DFT results

According to r2SCAN+D4, a neutral magnesium antisite on the indium site (6-fold site) in In₄CdMgO₈ (R3m) (28 atoms per supercell) has a theoretical width of the largest electronic gap close to EF of 1.100 eV and a theoretical energy gap between occupied and unoccupied states of 0.000 eV.
According to PBEsol, SnSc₂S₄ (P4/mmm) has a density of electronic states g(E) within roughly 0.4 eV on either side of the Fermi level of 0.320 states/eV per atom, a modulus of rigidity (Hill average) of 38.18 GPa, an E_Hill of 98.71 GPa, a stiffness matrix element C11 of 172.3 GPa, a stiffness matrix element C12 of 14.27 GPa and a stiffness matrix element C13 of 36.01 GPa.
According to r2SCAN+SOC, a neutral vacancy on the germanium sublattice in filled skutterudite Pt₄ThGe₁₂ (34-atom cell, chemical potentials of the pure elements) (remark: doubtful: it includes the strain energy of another functional's geometry) has an E_form of 1.7 eV.
At the r2SCAN level, molybdenum replacing gold in Au₂Ti (I4/mmm) (1 out of 18) shows a cell parameter a of 3.421 Å, a unit cell dimension c of 8.621 Å, a mean dopant-site bond length (CN = 10) of 2.788 Å and a relative variation of the volume per atom of -0.331 %.
According to r2SCAN, CoIr₂(100) surface (C2/m) (4.7 Å thick) has a surface energy per unit area of 3.0 J/m2.
According to r2SCAN, TiNiLa₂O₆ (R3̄) (remark: not the ground state; doubtful) has an electron effective mass of 1.23 m0.
As measured, Sr3V2O8 (R-3m) has a band gap of 3.75 eV (powder, UV-vis diffuse reflectance). At the MS-B86bl level, Sr3V2O8 (R-3m) shows a theoretical width of the largest electronic gap close to EF of 4.117 eV and a theoretical energy gap between occupied and unoccupied states of 4.117 eV.
According to r2SCAN, SnCuAg₂Se₄(100) surface (I4̄) (11.7 Å thick) has a mean NN distance of 2.462 Å, an extent of the slab's atomic coordinates along the surface normal of 12.28 Å and a minimum nearest-neighbour distance of 2.381 Å.
At the r2SCAN+rVV10 level, CoTi(001) surface (Cmcm) (6.0 Å thick) shows a density of electronic states g(E) within roughly 0.2 eV on either side of the Fermi level of 0.870 states/eV per atom.
According to r2SCAN, Mn₄V₅Ti(101) surface (P4/mmm) (11.2 Å thick) has a density of electronic states g(E) within roughly 0.2 eV on either side of the Fermi level of 0.724 states/eV per atom.
At the PBEsol level, Al₆Ga₂Co (P6̄2m) shows a lowest Γ-point phonon frequency excluding acoustic modes (imaginary reported as negative) of 93.53 cm^-1.
As measured, SrRuO3 (Pnma) has a saturation moment per atom of 0.32 μB. According to r2SCAN, SrRuO₃ (SRO) (P6₃/mmc) has a total magnetic moment per atom of 0.2 Bohr magnetons per atom.
According to HSE06, aluminum replacing silicon in Co₂Pt₂SiGe (P4mm) (1 out of 4) (remark: doubtful: it includes the strain energy of another functional's geometry) has a ΔE_sub of -0.8 eV.
According to WC, Gd substituting for Nb in NbO (Pm-3m) (1 in 12) has a density of electronic states g(E) within roughly 0.4 eV on either side of the Fermi level of 0.354 states/eV per atom, a spin polarization near EF of -2.99 %, a cell spin magnetic moment of 6.891 Bohr magnetons and a largest single-site spin moment (m_max) of 6.873 Bohr magnetons.
As measured, undoped Cu2ZnSiTe4 (tetragonal, I-42m) has a band gap of 1.47 eV. At the HSE06 level, Sb substituting for Te in stannite Cu2ZnSiTe4 (I-42m) (1 in 16) shows a theoretical width of the largest electronic gap close to EF of 0.626 eV and a theoretical energy gap between occupied and unoccupied states of 0.000 eV.
According to PBEsol, a neutral cobalt antisite on the platinum site in PtCo₂V (R3̄m) (36 atoms per supercell) (remark: doubtful) has an average outward movement of the atoms coordinating the defect site of -0.047 Å and a largest host-atom relaxation distance of 0.056 Å.
According to BLYP+D3(BJ), Te substituting for Se (site 1 of 3) in a sheet of GaSe (1 in 18) (remark: doubtful) has an E_vac − E_CBM of 3.3 eV.
According to optB88-vdW, a neutral Sc-on-Hf antisite in Sc3HfSn2C2 (P3m1) (32-atom cell) has a density of electronic states g(E) within roughly 0.4 eV on either side of the Fermi level of 0.349 states/eV per atom.
According to r2SCAN, gallium replacing indium (site 4 of 4) in BiSnAu₃In₄ (P3m1) (1 out of 16) has a cell parameter a of 4.644 Å, a unit cell dimension c of 11.90 Å, a mean dopant-site bond length (CN = 10) of 3.172 Å and a relative variation of the volume per atom of -0.680 %.
According to PBEsol, a neutral vacancy on the calcium sublattice in Ga₄Pd₂RuCa (R3̄m) (32 atoms per supercell) has a density of electronic states g(E) within roughly 0.4 eV on either side of the Fermi level of 0.394 states/eV per atom.
At the HSE12s level, VSe₅ (Cmcm) shows a spin polarization near EF of 53.72 % and a largest single-site spin moment (m_max) of 1.561 Bohr magnetons.
At the HSE06 level, Ga₃InAsSb₃ (Pm) shows a theoretical energy gap between occupied and unoccupied states of 0.061 eV.
At the HSE12s level, MnAl6 (Cmcm) shows a density of electronic states g(E) within roughly 0.4 eV on either side of the Fermi level of 0.225 states/eV per atom.
At the HSE06 level, Pt₄Ti₂ZrSi₄ (Imm2) shows an E_f of -1.0 eV per atom.